Simulation summary

B1 TaC, uniaxial strain ε = -1% along [111]; PET-OMat-S (machine-learned potential); volume per atom: 11.2 Å³ per atom [expt.: unstrained TaC (Fm-3m): volume = 11.04 Å³/atom (diffraction)]
CsCl-type RuZr; DFT-PBEsol; volume per atom: 16.9 Å³ per atom [expt.: volume = 17.21 Å³/atom (diffraction)]
BaTi2HfO6 (R32); DFT-PBE; volume per atom: 12.5 Å³ per atom
rhombohedral CdCl2 (cadmium chloride) (R-3m); DFT (LDA); volume per atom: 23.3 Å³ per atom [expt.: volume = 24.94 Å³/atom (diffraction)]
cubic NiAg intermetallic (Pm-3m); SevenNet-0 (machine-learned potential); volume per atom: 14.0 Å³ per atom
monoclinic HfGeSi4N8 (Pm); GFN1-xTB (tight binding); volume per atom: 12.0 Å³ per atom
GaInN2 (P3m1), at 0.5 GPa; r2SCAN+D3(BJ); volume per atom: 13.4 Å³ per atom
L11 AgPt (R-3m); DFT-PBE; volume per atom: 16.4 Å³ per atom
orthorhombic AuIn4 intermetallic (Ccce), (001) biaxial strain, ε = +0.75%; MACE-MPA-0 (machine-learned potential); volume per atom: 25.8 Å³ per atom
wurtzite GaSb, uniaxial strain ε = -1.5% along [11-20]; DFT-PBEsol; volume per atom: 28.3 Å³ per atom
cubic AgCd intermetallic (Pm-3m); DFT-PBEsol; volume per atom: 18.1 Å³ per atom [expt.: volume = 18.46 Å³/atom (diffraction)]
wurtzite SiGe (P6_3mc); DFT-PBE; volume per atom: 22.1 Å³ per atom
SnSi11 (P3m1); GFN1-xTB (tight binding); volume per atom: 22.7 Å³ per atom
trigonal TiSiC2 (P3m1), (11-20) biaxial strain, ε = +0.8%; DFT (LDA); volume per atom: 11.4 Å³ per atom
monoclinic Ag5NiSn2 intermetallic (Pm), (100) biaxial strain, ε = +1%; DFT-PBE; volume per atom: 18.8 Å³ per atom
orthorhombic CaMgF4 (calcium magnesium fluoride) (Cmc2_1), at 4 GPa; DFT-PBE; volume per atom: 12.2 Å³ per atom